DFT results

When HgGa4Sb4Te (R3m) (temperature: 300, mass of: Hg, mass: 112.4) is calculated with Boltzmann equation in r²SCAN, with Hg's mass set to 112.4, the wave-like tunneling fraction of the lattice thermal conductivity at 300 K from the Boltzmann transport equation in r2SCAN with the mass of one element altered is 2.82 %, the four-phonon scattering fraction for heat-carrying modes at 300 K from the Boltzmann transport equation with r2SCAN and an altered atomic mass for one element is 23.6 %, the κ-weighted median phonon MFP at 300 K with mass substitution on one element (Boltzmann transport, r2SCAN meta-GGA) is 29.6 nm, the κ$_L$ along a at 300 K (BTE, r2SCAN, one element's mass modified) is 5.29 W/(m K), the r2SCAN lattice thermal conductivity κ$_{lat}$ in the b direction at 300 K from the Boltzmann transport equation with one element's mass altered is 5.29 W/(m K) and the κ$_{ph}$ ∥ c (300 K, phonon BTE, DFT-r2SCAN, modified mass for one element) is 1.77 W/(m K). When pyrochlore yttrium pyrogermanate (#227) is calculated with AMSET without the carriers' screening of phonons (r²SCAN's bands fitted to HSE06's, with spin-orbit coupling), the polar optical phonon (POP) fraction of intrinsic electron scattering at 900 K is 97 %, the n-type power factor anisotropy at 900 K (AMSET, best-axis peak over worst-axis value at the same doping) is 1.0, the n-type PF_max at 900 K (AMSET, best axis) is 2.5 μW/(cm K²), the electron conductivity σ$_n$ at 900 K (10¹⁹ electrons/cm³, AMSET) is 19 S/cm and the electron mobility at n = 10¹⁹ cm⁻³ and 900 K (AMSET) is 12 cm² V⁻¹ s⁻¹. We ran r2SCAN on MoBa$_2$O$_4$ (#139) and found that its density is 6.57 g/cm³, its energy relative to competing phases is -9 meV/atom, its E$_{coh}$ is 5.71 eV atom⁻¹ and its DOS(E$_F$) is 0.19 per eV per atom. We ran HSE06 on orthorhombic rubidium calcium fluoride and found that its calculated E$_g$ is 8.80 eV. Experimentally, RbCaF3 (Pm-3m) has a band gap of 10.9 eV. When Zn5Te4S (I-4) (temperature: 600, bands: hse06, carriers: electrons, doping: 19) is calculated with AMSET without the carriers' screening of phonons (r²SCAN's bands fitted to HSE06's, with spin-orbit coupling), the thermoelectric power from AMSET for 10¹⁹ electrons/cm³ at 600 K is -152 uV/K. When In$_3$Pt$_{12}$Mn (#123) is calculated with r2SCAN (remark: the magnetic order is undecided), the maximum on-site magnetic moment is 4.07 Bohr magnetons, the J$_s$ is 0.21 T, the unsigned degree of spin polarisation at E$_F$ is 12 % and the ferromagnetic stabilization energy relative to the lowest competing magnetic order is 0.0 meV per magnetic atom. We ran r2SCAN on CdIn5O8 (F-43m) and found that its B$_0$ is 146 GPa. We ran r²SCAN+rVV10 on Re$_3$Tl$_2$S$_6$ (#15) and found that its B$_0$ is 49 GPa. When an AuCdCuSiTe$_4$(1 1 0) slab (#82) is calculated with r²SCAN+rVV10, the surface formation energy is 0.54 J/m2. We ran HSE06 on CdP2 (I4122) and found that its calculated E$_g$ is 1.39 eV. In experiments on CdP2 (phase not stated), the band gap is 1.93 eV (approximate). When GaPd$_2$Ca$_2$ (#15) is calculated with r2SCAN, the density is 5.66 g/cm³, the energy relative to competing phases is -37 meV/atom, the E$_{coh}$ is 3.84 eV atom⁻¹ and the DOS(E$_F$) is 0.23 per eV per atom. When Nb$_5$N$_4$ (#87) (temperature: 300) is calculated with self-consistent phonons (a learned potential corrected by r²SCAN, on DFT's structure as the potential relaxed it when warm), the static frequency of the softest supercell mode at 300 K from SCPH with an r2SCAN-corrected MLIP is 72 cm^-1, the SCPH static frequency of the lowest cell-doubling phonon at 300 K with an r2SCAN-corrected MLIP is 92 cm^-1, the static frequency of the lowest-lying zone-centre optic mode at 300 K by SCPH with an interatomic potential corrected to the r2SCAN level is 72 cm^-1, the σ^A (300 K, SCPH, r²SCAN-corrected MLIP, incl. zero-point motion) is 0.20, the V(300 K) from SCPH with an ML potential corrected to r²SCAN is 11.71 A^3/atom and the F$_{vib}$(300 K, SCPH, r2SCAN-corrected MLIP) is 28.0 meV/atom. When aluminum monosulfide (AlS) (#194) is calculated with AMSET without the carriers' screening of phonons (r²SCAN's bands fitted to HSE06's, with spin-orbit coupling), the hole mobility at 600 K (AMSET) is 14 cm² V⁻¹ s⁻¹, the (S²σ)_max for hole doping (AMSET, T = 600 K) is 7.5 μW/(cm K²), the thermoelectric power from AMSET for 10¹⁹ holes/cm³ at 600 K is 431 uV/K, the peak p-type ZT at 600 K with an assumed lattice thermal conductivity is 0.39, the second-best-axis μ$_p$ at 600 K computed with AMSET is 3 cm² V⁻¹ s⁻¹ and the Fröhlich scattering rate for holes in the pristine material at 600 K is 120.5 per ps. We ran r2SCAN on trivanadium heptoxide (V$_3$O$_7$) (#139) and found that its shear modulus of elasticity is 69 GPa and its modulus of elasticity in tension is 182 GPa. We ran r2SCAN on AuRhLaGe$_2$ (#129) (treated as non-magnetic) and found that its density is 9.82 g/cm³, its E$_{coh}$ is 4.93 eV atom⁻¹ and its DOS(E$_F$) is 0.45 per eV per atom. We ran TASK on strontium pyroarsenate (Sr$_2$As$_2$O$_7$) (#12) and found that its calculated E$_g$,dir^TASK − E$_g$,fund^TASK is 0.07 eV. We ran r²SCANh on calcium indate (CaIn$_2$O$_4$) (#62) and found that its net magnetization is 0.00 μ_B/atom. We ran PBEsol, with the gap widened to HSE06's on SnCd$_2$SiP$_4$ (#82) and found that its high-frequency dielectric constant with the band gap corrected to the HSE06 value is 9.7 and its static permittivity ε$_s$ (HSE06-corrected band gap) is 12.5. When Ac2Ge2Te (R-3m) is calculated with r²SCAN+D4, the net magnetization is 0.00 μ_B/atom. We ran r2SCAN on a chalcopyrite cadmium tin phosphide(2 1 3) slab (#122) (remark: may be polar) and found that its surface formation energy is 0.83 J/m2. When scandium disilicate (Sc$_2$Si$_2$O$_7$) (#12) (temperature: 300) is calculated with Boltzmann equation in PET-OMat, on a structure that the potential relaxed and DFT didn't, the directionally averaged lattice contribution to the thermal conductivity at 300 K (MLFF + BTE) is 8.63 W/(m K), the lattice thermal conductivity (LTC) along the highest-LTC direction, MLFF-based BTE, 300 K is 9.77 W/(m K), the smallest principal value of the MLIP-based BTE lattice thermal conductivity tensor at 300 K is 8.04 W/(m K), the lattice thermal conductivity anisotropy ratio κ$_{max}$/κ$_{min}$ at 300 K (BTE, machine-learned potential) is 1.21, the κ$_L$,avg (300 K, isotopically pure, BTE, MLIP) is 8.65 W/(m K) and the average phonon broadening relative to mode frequency at 300 K from the BTE with a machine-learning force field is 2.02 %. In experiments on it, the thermal conductivity is 9.3 W/(m K) (polycrystal, 295 K, steady-state thermoreflectance). When Ni3Sb2Te2 (Cm) is calculated with r2SCAN, the electrical resistivity due to phonon scattering at 300 K in the direction of highest conductivity, calculated with r²SCAN is 16.63 uOhm cm, the r2SCAN electrical resistivity anisotropy ratio (max/min) is 2.65, the phonon-limited resistivity at 77 K from the Ziman formula (r2SCAN) is 3.98 uOhm cm, the phonon-limited temperature coefficient of resistivity α (r2SCAN, 300 K) is 0.352 % per K, the electron transport lifetime τ$_{tr}$ at 300 K (Drude model, r2SCAN) is 12.3 fs and the Drude plasma frequency calculated with r2SCAN is 4.28 eV. When AlGeSe (#166) is calculated with r²SCAN+rVV10, the density is 4.08 g/cm³, the energy relative to competing phases is 12 meV/atom and the E$_{coh}$ is 4.08 eV atom⁻¹. We ran HSE06 on In$_4$HgAs$_4$Se (#160) and found that its calculated smallest direct gap is 0.24 eV, its density is 6.01 g/cm³ and its energy relative to competing phases is -3 meV/atom. When In$_3$CuSb$_2$Se$_2$ (#115) is calculated with r2SCAN, the density is 5.66 g/cm³, the energy relative to competing phases is 51 meV/atom, the E$_{coh}$ is 3.00 eV atom⁻¹ and the DOS(E$_F$) is 0.01 per eV per atom. We ran r2SCAN on Sc$_2$S (#129) and found that its shear modulus of elasticity is 50 GPa and its modulus of elasticity in tension is 124 GPa. We ran r2SCAN on Sn$_2$LaCa (#38) and found that its ΔH$_f$ is -0.82 eV atom⁻¹. We ran HSE06 on InAlSb2 (R3m) and found that its κ$_L$ along the highest-κ$_L$ direction (BTE, HSE06, 300 K) is 20.64 W/(m K). When Mg$_5$P$_3$O$_{12}$F (#176) is calculated with HSE06, the calculated E$_g$ is 7.24 eV. When cubic Ho$_{3}$SnN (Pm-3m, cubic) is calculated with r²SCAN+rVV10, the density is 9.84 g/cm³ and the DOS(E$_F$) is 0.50 per eV per atom. We ran r²SCAN+rVV10 on AgPN$_2$ (#122) (temperature: 300) and found that its c-axis phonon thermal conductivity κ$_{ph}$ at T = 300 K (Boltzmann transport equation, r²SCAN meta-GGA) is 16.58 W/(m K). We ran r2SCAN on MnCoGe (Pnma) and found that its density is 7.96 g/cm³, its energy relative to competing phases is 21 meV/atom, its E$_{coh}$ is 4.17 eV atom⁻¹ and its DOS(E$_F$) is 0.16 per eV per atom.